{"compound": "Ag2Ga2SeS3", "space_group": "C2", "method": "DFT-r2SCAN", "calculated density [g cm⁻³]": 4.94, "energy relative to the most stable decomposition products [meV per atom]": 3, "atomization energy per atom [eV per atom]": 3.46}
{"compound": "Co₂₅Ni₄", "space_group": "I4̄3m, No. 217", "method": "DFT-r2SCAN", "ΔEf [eV per atom]": 0.06}
{"compound": "LiZrCu₄", "space_group": "F4̄3m, No. 216", "system": "(311) facet", "method": "DFT-r2SCAN", "surface energy σ [J m-2]": 1.61}
{"compound": "HfNi₂Si₃", "space_group": "I4/mmm, No. 139", "system": "(114) facet", "method": "BEEF-vdW, on RPBE's structures", "BEEF-vdW hydrogen adsorption energy E_ads [eV]": -0.67}
{"compound": "HfTaN₂", "space_group": "Pbcm, No. 57", "method": "DFT-r2SCAN", "bulk modulus K [GPa]": 312}
{"compound": "InGaS3", "space_group": "P61", "method": "DFT-HSE06", "ΔEf [eV per atom]": -0.75}
{"compound": "Th₄OsSe₃", "space_group": "P2/c, No. 13", "method": "r²SCAN+rVV10", "calculated density [g cm⁻³]": 10.47, "energy relative to the most stable decomposition products [meV per atom]": 7, "atomization energy per atom [eV per atom]": 6.73, "N(EF) [per eV per atom]": 0.50}
{"compound": "DyBr₂Cl", "space_group": "C2/m, No. 12", "method": "r²SCAN+rVV10", "remark": "4f levels left out", "calculated ΔE (lowest direct gap − fundamental gap, free-standing 1L) [eV]": 0.08, "single-layer E_vac − E_VBM (E_vac − EF for a metal) [eV]": 7.94, "vacuum level difference across the freestanding monolayer [eV]": 0.00, "calculated band gap shift of the free-standing single layer relative to the bulk [eV]": 0.42, "layer exfoliation energy [meV/Å²]": 9.6}
{"compound": "Hf2Al4C5", "space_group": "P63mc", "method": "DFT-r2SCAN", "ΔEf [eV per atom]": -0.52}
{"compound": "manganese dioxide", "space_group": "I4/m, No. 87", "method": "r²SCAN+U", "degree of elongation of the equilibrium particle shape": 1.63, "flatness of the minimum-surface-energy crystal shape": 1, "Wulff area fraction of the main facet family [%]": 38, "average surface energy of the equilibrium crystal shape [J m-2]": 1.16, "nanoparticle formation energy (size 5 nm) [eV per atom]": -1.720, "ECS sphericity": 0.90}
{"compound": "TiMoN₂", "space_group": "Pnma, No. 62", "system": "neutral nitrogen-site vacancy (V_N), N-rich conditions", "method": "DFT-r2SCAN", "defect formation enthalpy ΔHf [eV]": 1.75}
{"compound": "PbSnTe₂", "space_group": "R3̄m, No. 166", "system": "(101̄7) facet", "method": "RPBE", "adsorption energy of atomic hydrogen at the GGA-RPBE level [eV]": 1.23}
{"compound": "magnesium telluride", "space_group": "F4̄3m, No. 216", "experiment": "band gap = 3.5 eV (quoted in the Experimental column of Table 1)", "method": "DFT-HSE06", "calculated VBM–CBM gap [eV]": 3.27}
{"compound": "CaAg₆Ga₂", "space_group": "P4/mmm, No. 123", "method": "DFT-r2SCAN", "average volume per atom [A^3/atom]": 19.0}
{"compound": "V2GaN", "space_group": "P63/mmc", "system": "neutral N vacancy", "method": "DFT-r2SCAN", "change in net magnetic moment per vacancy [Bohr magnetons]": 0.00}
{"compound": "Cu₂₄TaP₇Se₁₆S₁₆", "space_group": "Cm, No. 8", "method": "r²SCANh", "average volume per atom [A^3/atom]": 18.9}